DFT results

CdI4Mn (#12) by r2SCAN+rVV10 → volume per atom 35 A^3/atom
PSe3Zr3 (#11) by DFT (r2SCAN) → volume per atom 22 A^3/atom
Y16InSi31 (Fmm2) by DFT (r2SCAN) → volume per atom 19 A^3/atom
HgAs2O6 (P-31m) by DFT (r2SCAN) → volume per atom 12 A^3/atom; vs measured: volume = 11.28 Å³/atom (293 K, diffraction)